Y3Ni2Au3 [#189]; PBEsol+DMFT; calculated band gap 0.00 eV
Ag2GeTe3 [#36], -3% equibiaxial strain in (100); SCAN0; calculated band gap 1.48 eV; vs measured: unstrained Ag2GeTe3 (phase not stated): band gap = 0.25 eV (existence of the compound disputed)
ordered Hf0.5Ti0.5O2 [#19]; hybrid DFT (HSE06); calculated band gap 4.24 eV; vs measured: Hf0.5Ti0.5O2 (orthorhombic, Pbcn): optical gap = 3.42 eV (nanostructure, nanocrystalline sputtered film, allowed indirect transition, optical transmission)
CrRh3 [#221]; MN15-L (remark: doubtful); calculated band gap 0.00 eV
sodium oxide [#62]; DFT (r2SCAN); calculated band gap 2.75 eV
Hf4GaO8 [#216]; HSE03; calculated band gap 0.00 eV
MgCaSTe [Amm2], on the lattice of MgCdSTe; DFT (r2SCAN) (remark: doubtful: it relaxed to a cell whose proportions differ from the given one's by over 8%); calculated band gap 1.92 eV
NaAlSe2 [I-42d], -0.8% uniaxial strain along [110]; hybrid DFT (HSE06); calculated band gap 3.71 eV
NaBrF2 [#166], -3.6% equibiaxial strain in (0001); DD-RSH-CAM; calculated band gap 5.59 eV
nitrogen [#20], at 1 gigapascals; DFT (LDA); calculated band gap 6.37 eV; vs measured: N2 (Pa-3): optical gap = 8.5 eV (film, 6 K, VUV absorption)
Ca4ZnO5 [I4], +1.5% biaxial strain in the (001) plane, other dimensions held; DFT-PBEsol; calculated band gap 3.05 eV
CS2 [Pnma], at 2 GPa; rVV10; calculated band gap 2.18 eV
KInS2 [#33], -1% equibiaxial strain in (100); DFT-PBEsol; calculated band gap 2.12 eV
ordered Cd0.25Hg0.5Zn0.25S [#42]; DFT-PBEsol; calculated band gap 0.33 eV
ordered In0.5Al0.5Sb0.5As0.5 [#25]; GW (G0W0 from PBE); calculated band gap 0.67 eV
ordered Zr0.25Ti0.75Se1.5Te0.5 [#156]; hybrid DFT (HSE06); calculated band gap 0.00 eV